Computed values

formula	space group	case	method	remark	result	measured
BeHgMg2Se4	R3m, No. 160	-	PBEsol	-	electron effective mass 0.12 mₑ	-
Ti3Te	Pm-3m, No. 221	-	OFR2	-	heat of formation -0.32 eV/atom	-
VMoP2	Imm2, No. 44	-	PBEsol+DMFT	-	maximum dynamically screened moment of a d shell in the paramagnetic state 0.192 μ_B; max. d-shell μ_inst 1.831 μ_B; ratio of the quasiparticle effective mass to the band mass 1.184	-
BaCaAuAg	F-43m, No. 216	-	r²SCAN	-	density of electronic states g(E) within roughly 0.2 eV on either side of the Fermi level 0.654 states/eV per atom; average Fermi velocity 5.262 10⁵ m/s; intraband plasma frequency ωp (isotropic average) 4.400 eV; direction-averaged ρλ 14.72 10⁻¹⁶ Ω m²	-
Ag2ZnPbTe4	I-42m	at 3 GPa	PBEsol	-	lowest optical-branch frequency at the BZ center (negative for an imaginary mode) 20.61 cm-1	-
W2TiSi2C5	R3m, No. 160	+2% [0001] uniaxial strain	PET-MAD-S 1.6 (machine-learned potential)	-	volume per atom 11.9 Å^3/atom	-
CoNi3Cu2	P3m1, No. 156	-	PBEsol	-	density of electronic states g(E) within roughly 0.2 eV on either side of the Fermi level 0.968 states/eV per atom; DOS spin polarization near EF -61.09 %; Hill-averaged shear modulus GH 91.90 GPa; VRH Young's modulus 240.8 GPa; single-crystal elastic constant C11 376.8 GPa; single-crystal elastic constant C12 149.4 GPa	-
lead metasilicate	Pm-3m, No. 221	ε_biax = -4.5% in the (001) plane	LC-ωPBE	-	calculated VBM–CBM gap 7.88 eV	-
Y5InN6	P2/m, No. 10	ε_biax = +0.8% in the (010) plane	HSE06	-	lowest optical-branch frequency at the BZ center (negative for an imaginary mode) 82.00 cm-1	-
Sn9Si	R3m, No. 160	ε_biax = +2% in the (0001) plane	r²SCAN	-	out-of-plane strain normal to (0001) -0.924 %	-
Ru2CoAl3	P-3m1, No. 164	-	PBEsol	-	300 K lattice-scattering resistivity in the basal plane 10.04 μΩ cm; phonon-limited resistivity along the c axis at 300 K 10.15 μΩ cm; λep 0.248; conduction-electron mean free path at 300 K 9.768 nm	-
La2Rh	P-3m1, No. 164	-	r²SCAN	-	volume per atom 34.2 Å^3/atom	-
RbAuS	P-6m2, No. 187	-	PBEsol	-	bulk elastic modulus 46 GPa	-
Ta2W3CN4	P3m1, No. 156	-	AM05	-	density of electronic states g(E) within roughly 0.2 eV on either side of the Fermi level 0.362 states/eV per atom	-
indium antimonide-IV	Cmcm, No. 63	+2.4% [100] uniaxial strain	WC	-	density of electronic states g(E) within roughly 0.4 eV on either side of the Fermi level 0.396 states/eV per atom	-
Ta4SiC2As	P-6m2	-	HISS+SOC	-	density of electronic states g(E) within roughly 0.2 eV on either side of the Fermi level 0.172 states/eV per atom	-
AgIn3	P4/mmm, No. 123	-	PET-OMat-S (machine-learned potential)	-	heat of formation 0.00 eV/atom	-
ZrAu2	I4/mmm, No. 139	-	PET-OMAD-S (machine-learned potential)	without LO-TO splitting	top zone-centre optical mode 176 cm-1	-
Cr3Si-type Ti3Pt	-	-	HSEsol+SOC	-	calculated VBM–CBM gap 0.00 eV	band gap = 0 eV (a metal, no gap)
La4CS2	Cmmm, No. 65	-	optB88-vdW	-	heat of formation -1.40 eV/atom	-
MgHfIrIn	F-43m	-	LDA	-	bulk elastic modulus 159 GPa	-
GeGaSbSe	P3m1, No. 156	-	rVV10	doubtful: the gap is so narrow that the bands may be crossed or inverted	calculated Eg (direct) 0.385 eV	-
SrPt2As2	I4/mmm, No. 139	-	PBEsol	-	bulk elastic modulus 111 GPa	-
TaPSe	Immm	-	SevenNet-0 (machine-learned potential)	-	bulk elastic modulus 133 GPa	-
BaMgAg2V2O8	P-3, No. 147	-	HSE06	-	lowest optical-branch frequency at the BZ center (negative for an imaginary mode) 41.49 cm-1	-
AgGaP2Se6	C2	-	rVV10	-	heat of formation -0.17 eV/atom	-
Sn2GeSi	P-4m2, No. 115	ε_biax = -1.5% in the (001) plane	HSE06	-	calculated VBM–CBM gap 0.58 eV	-
Na2CdSnS4	I-4	-	HSE06	-	calculated VBM–CBM gap 3.02 eV	-
Mg2Zn2Se3S	C2, No. 5	-	LDA	doubtful: it includes the strain energy of another functional's geometry	heat of formation -0.99 eV/atom	-
Ga5NP4	R3m, No. 160	-	HISS	-	calculated Eg (direct) 0.733 eV; harmonic mean of the directional hole effective masses 0.270 mₑ	-
Pt3Au5	R-3m, No. 166	-	optB88-vdW	doubtful	density of electronic states g(E) within roughly 0.2 eV on either side of the Fermi level 0.475 states/eV per atom	-
Cs3F2Br	P-3m1	-4.5% biaxial strain in the (10-10) plane	rSCAN	-	calculated Eg (direct) 4.899 eV	-